Calculated properties

intermetallic Ti3MoCo2Cu2 in P4mm, neutral Co vacancy, 32-atom cell by PBEsol (remark: doubtful: the result may have an error that comes from the set-up or the analysis) -> average outward displacement of the defect's nearest neighbors -0.017 Å
Cs3MnF7 in P4/mbm, K substituting for Cs (10-fold site), 1 in 12 by r2SCAN -> a 8.294 Å, c lattice constant 6.182 Å, average distance from the dopant site to its 10 nearest neighbors 2.983 Å, volumetric strain based on volume per atom -1.849 %
chalcopyrite CdGeP2 in I-42d by TPSSh -> theoretical largest eigenvalue gap in the neighborhood of the Fermi level 1.560 eV, theoretical HOMO-LUMO gap 1.560 eV [experiment: band gap 1.72 eV]
orthorhombic TiCaO3 by r2SCAN -> a 5.461 Å, lattice constant b 7.639 Å, c lattice constant 5.376 Å, ρ 4.026 g/cm^3, average nearest-neighbor distance ⟨dNN⟩ 2.036 Å, minimum interatomic distance 1.955 Å [experiment: a = 3.84 Å (perovskite, pseudocubic cell, true structure orthorhombic, on the paper's own axes), density 4.044 g/cm³ (perovskite, orthorhombic Pbnm, from unit cell)]
strontium platinum antimonide SrPt5Sb in P-1, neutral Sr vacancy (18-fold site), 42-atom cell, from the pure elements by PBEsol -> ΔEf 4.33 eV
intermetallic V6RuCo in Pm-3, Ir substitutional on Co, 1 in 4 by MACE-MPA-0 (machine-learned potential) -> substitutional energy -1.24 eV
SrGeSe3 in C2/m, (001)-oriented surface, 9.4 Å film by r2SCAN -> E_surf 0.20 J/m2
Ir5Rh3 in Cmmm, neutral Rh vacancy (next to 8 Ir and 4 Rh), 32-atom cell, Ir-rich by SevenNet-0 (machine-learned potential) -> ΔEf 1.52 eV
vanadium nickel germanide VNiGe in Pnma, (010)-oriented surface, 7.2 Å film by PBEsol -> work function 4.61 eV
strontium copper silicide Sr2CuSi in R3m, (11-20)-oriented surface, 4.2 Å film by r2SCAN -> E_surf 0.70 J/m2
yttrium scandium indium nitride YSc2InN4 in Cmmm, Ge substitutional on In, 1 in 6 by PBEsol (remark: doubtful) -> substitutional energy 0.46 eV
intermetallic BaMg2Ag2Ga2 in R-3m, (11-20)-oriented surface, 11.3 Å film by PBEsol (remark: doubtful) -> density of states within about 0.2 eV of the Fermi energy 0.591 states/eV per atom
intermetallic CuAgAl12 in C2/m by PBEsol -> theoretical band gap Eg 0.00 eV
intermetallic MnPt6Ni5 in P2/m, (001)-oriented surface, 6.5 Å film by HISS (remark: doubtful: it includes the strain energy of another functional's geometry) -> E_surf 1.45 J/m2
lutetium hafnium nitride Lu4HfN4 in I4/m by PBEsol -> density of states within about 0.4 eV of the Fermi energy 0.316 states/eV per atom
Ba2SiO4 in P21/m, (010)-oriented surface, 5.7 Å film by HSE06 -> theoretical band gap Eg 4.38 eV